Calculated properties

Crystal & Space group & Method & Remark & Result & experiment \\
\hline
orthorhombic VAu$_2$ & Cmcm, orthorhombic & vdW-DF3-opt2 & - & heat of formation -0.04 eV per atom & - \\
zinc-blende AlAs & F-43m & HSE06+D3 & - & compression modulus 82 GPa & bulk modulus = 74 GPa (X-ray diffraction in a diamond anvil cell) \\
GaP & - & r2SCAN+rVV10 & - & ν$_{TO}$(Γ) 363 cm-1 & zone-centre TO phonon = 366 cm⁻¹ (table mostly at 300 K) \\
alpha-Li$_2$O & - & optB86b-vdW & - & second-order elastic constant C$_{33}$ 206 GPa; second-order elastic constant C$_{44}$ 59.9 GPa; second-order elastic constant C$_{66}$ 59.9 GPa & C44 = 59 GPa (300 K, inelastic neutron scattering) \\
tetragonal La$_{10}$OSe$_{14}$ & I4$_1$/acd, tetragonal & PBE+D3 & - & atomic volume 26.1 Å³/atom & volume = 26.52 Å³/atom (153 K, diffraction) \\
cubic GdRh$_2$ & Fd-3m, cubic & r2SCANh & - & net magnetic moment μ 2.27 μB/atom & saturation moment per atom = 2.27 μB (cubic Laves) \\
monoclinic AgAuTe$_4$ & P2/c, monoclinic & PBEsol, harmonic, on the crystal relaxed again in that & without LO-TO splitting & highest phonon wavenumber at q = 0 (without LO–TO splitting) 168 cm-1 & highest zone-centre phonon = 158 cm⁻¹ (300 K, polarized Raman) \\
Hg3AsS4Br & P63mc & HSE06 & - & theoretical smallest direct gap 2.71 eV & - \\